First-principles data

Compound	Symmetry	System	expt.	Functional	Result
Ti₂NbTa₂C₅	R3m, #160	-1.5% axial strain in the [0001] direction	-	DFT-r2SCAN	lattice constant a 3.139 Å; c-axis lattice parameter 37.67 Å; ρ 9.465 g/cc; average nearest-neighbor distance ⟨d_NN⟩ 2.198 Å; minimum first-shell distance around C 2.179 Å; maximum distance from C to its first-shell neighbors 2.232 Å
K4Na2Co2O5	P42/mnm	-	-	PBE+U	lattice constant a 6.432 Å; c-axis lattice parameter 12.12 Å
Nb₃WC₂	Cm, #8	-	-	DFT-r2SCAN	lattice constant a 11.13 Å; lattice constant b 3.111 Å; c-axis lattice parameter 5.394 Å; ρ 9.877 g/cc; average nearest-neighbor distance ⟨d_NN⟩ 2.161 Å; β (conventional cell) 118.9 deg
V3B4	Immm	-0.8% biaxial strain in the (001) plane	V3B4 (Immm): a = 2.982, b = 3.06, c = 13.225 Å (295 K, diffraction, on the paper's own axes); unstrained V3B4 (Immm): density = 5.427 g/cm³ (X-ray density)	DFT-PBEsol	lattice constant a 2.942 Å; lattice constant b 2.991 Å; c-axis lattice parameter 13.19 Å; ρ 5.614 g/cc; average nearest-neighbor distance ⟨d_NN⟩ 1.945 Å; minimum first-shell distance around B 1.727 Å
Na2PF	P3	-0.75% uniaxial strain along [0001]	-	DFT-PBEsol	lattice constant a 6.566 Å; c-axis lattice parameter 5.978 Å; ρ 2.142 g/cc; average nearest-neighbor distance ⟨d_NN⟩ 2.184 Å; minimum first-shell distance around P 1.899 Å; maximum distance from P to its first-shell neighbors 2.077 Å
MnCo₂Ni	Pmma, #51	+1% axial strain in the [010] direction	-	DFT-PBE	lattice constant a 4.964 Å; lattice constant b 3.574 Å; c-axis lattice parameter 4.988 Å; ρ 8.687 g/cc; average nearest-neighbor distance ⟨d_NN⟩ 2.472 Å; minimum first-shell distance around Mn 2.462 Å
trirutile Li₂TiF₆	-	under biaxial strain of -3% in the (001) plane	unstrained Li2TiF6 (P42/mnm): a = 4.63, c = 8.935 Å (diffraction)	DFT-PBEsol	lattice constant a 4.502 Å; c-axis lattice parameter 9.082 Å; ρ 3.170 g/cc; average nearest-neighbor distance ⟨d_NN⟩ 1.882 Å; minimum first-shell distance around Ti 1.860 Å; maximum distance from Ti to its first-shell neighbors 1.872 Å
NbMo₂ReS₈	-	2D sheet	-	DFT-PBEsol	lattice constant a 3.155 Å; lattice constant b 10.92 Å; average nearest-neighbor distance ⟨d_NN⟩ 2.389 Å; geometric thickness (center to center of the outermost atoms) 3.190 Å; minimum first-shell distance around Mo 2.382 Å; maximum distance from Mo to its first-shell neighbors 2.403 Å
rocksalt BiSe	-	under 1 GPa	BiSe (P-3m1) at ambient pressure: density = 7.98 g/cm³; BiSe (halite, Fm-3m) at ambient pressure: a = 5.99 Å (298 K)	DFT-PBE	lattice constant a 6.126 Å; ρ 8.319 g/cc; average nearest-neighbor distance ⟨d_NN⟩ 3.063 Å; minimum first-shell distance around Bi 3.063 Å; maximum distance from Bi to its first-shell neighbors 3.063 Å; volumetric strain -1.770 %
ordered Cd₀.₅Zn₀.₅Te	P3m1, #156	-	-	DFT-PBEsol	lattice constant a 4.421 Å; c-axis lattice parameter 7.325 Å; ρ 5.798 g/cc; average nearest-neighbor distance ⟨d_NN⟩ 2.679 Å
Mn3Cd3O8	C2/m	+1.5% uniaxial strain along [010]	-	DFT-PBEsol	lattice constant a 10.77 Å; lattice constant b 5.936 Å; c-axis lattice parameter 6.291 Å; ρ 6.204 g/cc; average nearest-neighbor distance ⟨d_NN⟩ 1.993 Å; minimum first-shell distance around O 1.912 Å
Cs₄MgNi₃F₁₂	R-3m, #166	-	-	PBE+U	lattice constant a 6.160 Å; c-axis lattice parameter 29.81 Å